r²SCAN+U+rVV10 fit to orders run on NiO (Fm-3m), transition: Néel finished: Weiss constant from a fit to ordered spin states = -425 K, magnon bandwidth from energy mapping = 127 meV, spin-wave velocity (total-energy mapping) = 43.0 km/s; vs lab value: Curie-Weiss temperature -1310 K, highest magnon energy 117 meV (roughly, at 78 K, by inelastic neutron scattering, on a crystal with four domains)
r²SCANh run on triclinic Co2Ag3F7 (No. 1) finished: Eg (r2SCANh) = 1.77 eV, minimum direct gap minus fundamental gap from r2SCANh = 0.00 eV